Pd5Au2Cu (Pbam, no. 55), neutral Pd-on-Cu antisite, 32 atoms/cell by optB88-vdW → DOS near E_F (about ±0.4 eV) 1.115 states/eV per atom
PtCoO2 delafossite, Mg atom occupying a Pt lattice site, 1/7 substitution by r²SCAN → DOS near E_F (about ±0.4 eV) 0.099 states/eV per atom
Ta2AlC (R3m, no. 160) by SevenNet-l3i5 (machine-learned potential) → Hill shear modulus 64.08 GPa, Hill Young's modulus E_H 171.6 GPa, C11 254.2 GPa, C12 131.6 GPa, C13 137.0 GPa, C33 281.3 GPa; vs observed: Ta2AlC (211 MAX phase, P63/mmc): Young's modulus 292 GPa; Ta2AlC (P63/mmc): shear modulus 121 GPa (polycrystal, experiment)
W2Si3Ge (Amm2), (010) surface, 9.1 Å film by optB88-vdW (remark: doubtful) → DOS near E_F (about ±0.2 eV) 0.482 states/eV per atom
CdHg4Te5 (I-4), Sb substituting for Te (next to 4 Hg), 1 in 15 by r2SCAN+rVV10 → ΔE_sub 1.0 eV
Ca2AgGa3Al4 (P-4m2, no. 115), neutral Ag-on-Ca antisite, relative to the pure elements, supercell of 30 atoms by PBEsol → E_form 2.5 eV
La3Pd5Si (C2/m), Co substituting for Pd (12-fold site), 1 in 20 by HSE06 (remark: doubtful: it includes the strain energy of another functional's geometry) → ΔE_sub 1.1 eV
TiS2I2 (P-1, no. 2), isolated sheet, 1 monolayer by HISS → electron affinity χ 4.6 eV
Pd5Au2Zn2(010) surface (C2/m, no. 12), film thickness 7.9 Å by r²SCAN → ⟨d_NN⟩ 2.624 Å, separation of the film's two opposite outermost atomic planes 6.042 Å, closest atom–atom distance 2.573 Å
Hf6VSb2 (P31m, no. 157), neutral interstitial C atom, relative to the pure elements, supercell of 27 atoms by HSE06 (remark: doubtful: it includes the strain energy of another functional's geometry) → E_form -1.0 eV
Si4Ge3Sn (C2, no. 5), C atom occupying a Sn lattice site, 1/6 substitution by HSE06 → ΔE_sub 0.7 eV
In4Al2N5As (Cm), neutral Al vacancy (4-fold site), 36-atom cell, from the pure elements by HSE06 (remark: doubtful: it includes the strain energy of another functional's geometry) → E_form 6.9 eV
In3AlN2As2 (Cm, no. 8), Sn atom occupying an In lattice site (next to 1 N), 1/12 substitution by mBEEF → DOS near E_F (about ±0.4 eV) 0.101 states/eV per atom
Ga3Al3AsSb5 (Pm, no. 6), Zn atom occupying a Ga lattice site (site 1 of 3), 1/6 substitution by r²SCAN → unit cell dimension a 7.479 Å, b-axis length 4.243 Å, cell parameter along the c axis 10.56 Å, average distance from the impurity site to the 4 nearest atoms 2.601 Å, change in average atomic volume -0.414 %
MnGaGe (I4/mmm, no. 139) by PBEsol → DOS near E_F (about ±0.2 eV) 0.602 states/eV per atom, spin polarization near E_F -55.36 %, largest local spin magnetic moment μ_spin 1.754 μ_B; vs observed: MnGaGe (Cu2Sb type, P4/nmm): ordered moment 1.66 μB (for Mn, M(I) site)
Ba2Mg6In (C2/m, no. 12), La atom occupying a Ba lattice site, 1/8 substitution by SOGGA → DOS near E_F (about ±0.4 eV) 0.663 states/eV per atom
CuHgInTe3 (Cm), neutral Te interstitial, 36-atom cell, from the pure elements by OFR2 (remark: doubtful: it includes the strain energy of another functional's geometry) → E_form 1.5 eV
ScS3 (P21/m) by r2SCAN+D3(BJ) (remark: doubtful) → DOS near E_F (about ±0.4 eV) 0.165 states/eV per atom
Ni8P (I4/mmm, no. 139), Pt atom occupying a Ni lattice site (next to 11 Ni and 1 P), 1/24 substitution by PET-OMat-S (machine-learned potential) → ΔE_sub -0.1 eV
MgFeIr2(110) surface (Fm-3m, no. 225), film thickness 4.3 Å by PBEsol+SOC → surface formation energy 1.8 J/m^2
Sr4Pt2Cd6AlGa7 (I-42m, no. 121) by r²SCAN → formation energy from the elements -0.4 eV/atom
Rb2NaRhF6 (Fm-3m), (110) surface, 6.0 Å film by PBEsol → electron affinity χ 3.0 eV
Zr2TaSi2(100) surface (P4/mbm, no. 127), film thickness 13.7 Å by vdW-DF-C09 → DOS near E_F (about ±0.2 eV) 0.795 states/eV per atom
TiMoMn4 (F-43m, no. 216), Nb atom occupying a Ti lattice site, 1/4 substitution by r²SCAN → unit cell dimension a 6.661 Å, average distance from the impurity site to the 16 nearest atoms 2.805 Å, change in average atomic volume 0.611 %
Ti5NbCN5 (P3m1) by vdW-DF3-opt2 (remark: doubtful: the k-mesh, or the interpolation on it, may be too coarse) → DOS near E_F (about ±0.4 eV) 0.384 states/eV per atom
NbWNi2Ge2 (Pmn21, no. 31) by WC → DOS near E_F (about ±0.4 eV) 0.513 states/eV per atom
MoMnFeGa (F-43m, no. 216), Sn atom occupying a Ga lattice site, 1/8 substitution by r2SCAN+rVV10 → DOS near E_F (about ±0.4 eV) 0.349 states/eV per atom
TiNbMo2(110) surface (Fm-3m, no. 225), film thickness 4.5 Å by r²SCAN → work function Φ 4.5 eV
In4P3As (P3m1, no. 156), neutral P-on-As antisite, 32 atoms/cell by mBEEF → computed largest spacing between adjacent energy levels near the Fermi level 0.862 eV, computed occupied-unoccupied gap 0.862 eV
In9Sn2Bi (P4/mmm) by LDA → DOS near E_F (about ±0.4 eV) 0.508 states/eV per atom
CoPtNi2SiGe (Imm2) by PET-OMat-S (machine-learned potential) → Hill shear modulus 53.94 GPa, Hill Young's modulus E_H 147.6 GPa, frequency of the highest optical mode at Γ in the computed cell 457.9 cm-1, energy relative to the composition-weighted average of CoPtNi2Ge2 and CoPtNi2Si2 in their P4mm forms 8.612 meV atom⁻¹, Poisson's ratio (Voigt–Reuss–Hill average) 0.368, longitudinal wave speed c_L in a polycrystal 5.002 km/s
Zn3In2Ge3N8 (Pm, no. 6), As atom occupying a N lattice site (site 2 of 8), 1/16 substitution by PBEsol → ΔE_sub 1.6 eV